Calculated properties

ordered Ga0.75Al0.25As (Cc) by AM05 (remark: doubtful: it includes the strain energy of another functional's geometry) → energy difference ΔE with respect to the Pm ordered configuration -0.042 meV atom⁻¹
Zn2HfGeO6 (R3) by PBE → hole effective mass (harmonic mean over directions) 3.500 m_e
V2FeAu (P4/mmm) by PBEsol → net spin moment 0.17 μ_B/atom
LiCr4Ni3O12 (Im-3) by r2SCAN → maximum local spin moment 2.450 Bohr magnetons
CrN (chromium nitride) (I4/mmm), -2.4% equibiaxial strain in (100) by PBEsol → mean atomic volume 8.2 A^3/atom [experiment: unstrained CrN (Fm-3m): volume = 8.92 Å³/atom (diffraction)]
GaAlSb2 (R3m), -3% uniaxial strain along [11-20] by PBEsol → strain averaged over the two transverse directions 0.732 %
PtCu2Al3 (P4/mmm), +1.12% shear strain between [001] and [100] by r2SCAN → average nearest-neighbor distance 2.587 Å, smallest first-neighbour distance of platinum 2.620 Å, maximum distance from Pt to its first-shell neighbors 3.102 Å
GeBiInTe4 (I-4m2) by LDA → mean atomic volume 30.7 A^3/atom
ordered Ge0.75Si0.25 (P3m1) by SCAN (remark: doubtful: the gap is so narrow that the bands may be crossed or inverted) → computed lowest direct bandgap 0.087 eV
Ru4Ge3C (R3), +1% uniaxial deformation along [0001] by PBE → lowest q = 0 optical phonon frequency ν_opt (minus sign if imaginary) 116.6 cm⁻¹
InGaPAs (P-4m2), +1.5% biaxial strain in the (001) plane by LAK → mean atomic volume 25.7 A^3/atom
Cu6PtGa (P4/mmm) by PET-OMat-S (machine-learned potential) → lowest q = 0 optical phonon frequency ν_opt (minus sign if imaginary) 96.69 cm⁻¹
CoF2 (P42/mnm), on the lattice of MnF2 by PBEsol → average nearest-neighbor distance 2.105 Å, average nearest-neighbor distance at the 6-coordinate Co site 2.106 Å
α-cristobalite SiO2 (P41212) by BKS (force field) → total energy with respect to the C2221 structure -11.10 meV atom⁻¹
BaSrZr2O6 (Pmm2) by SevenNet-0 (machine-learned potential) → bulk modulus B0 144 GPa
CsRb3H4 (Pm-3m), +0.75% uniaxial strain along [110] by PBE → computed VBM–CBM gap 2.49 eV
Hf6BSn2 (P-62m) by PBE → computed VBM–CBM gap 0.00 eV
SrPbTi2O6 (P4/mmm), +2% equibiaxial strain in (001) by PBE → mean atomic volume 12.7 A^3/atom
ordered Sc0.8Al0.2N (I4/mmm), at p = 5 GPa by CHGNet 0.3.0 (machine-learned potential) → lowest q = 0 optical phonon frequency ν_opt (minus sign if imaginary) -219.4 cm⁻¹
MgGeAs2 (magnesium germanium arsenide) (R-3m) by PBEsol → mean atomic volume 19.7 A^3/atom
VTaO4 (Cmmm), +1% equibiaxial strain in (100) by LDA → electronic density of states near the Fermi level (within about 0.2 eV) 0.634 states/eV per atom, spin polarisation near the Fermi level 92.71 %, maximum local spin moment 1.594 Bohr magnetons
CeAlGe (I4_1md), +3% uniaxial deformation along [100] by PBEsol → electronic density of states near the Fermi level (within about 0.2 eV) 2.217 states/eV per atom, spin polarisation near the Fermi level 78.28 %, maximum local spin moment 0.706 Bohr magnetons, strain-induced change in total energy 4.684 meV atom⁻¹, σ_uniaxial (tensile > 0) 2.329 GPa
Cr2Tl (I4/mmm), +0.5% uniaxial deformation along [001] by PBEsol (remark: without LO-TO splitting) → highest Γ-point phonon frequency 334 cm⁻¹
In3Al2P2As3 (R3m) by PBE0 → computed VBM–CBM gap 1.99 eV